First-principles data

vacancy-ordered double perovskite K2TiCl6
functional: r2SCAN+rVV10
volume: 25.2 Å³ per atom
observed: volume 26.08 Å³/atom (diffraction)

KNiIrCl6 in P312
functional: r2SCAN+U+rVV10
volume: 25.1 Å³ per atom